First-principles data

| formula | space group | theory | atomic volume [Å3/atom] | expt. |
|---|---|---|---|---|
| CsHoCdTe3 | Cmcm, #63 | r²SCAN+rVV10 | 36.8 | volume = 36.72 Å³/atom (293 K, diffraction) |
| ThCr2Si2-type BaRh2As2 | - | r2SCAN | 21.4 | - |
| Ag2ZrF7 | P21/c, #14 | r²SCAN+rVV10 | 12.6 | - |
| Pb6GeO8 | F-43m, #216 | r2SCAN | 21.1 | - |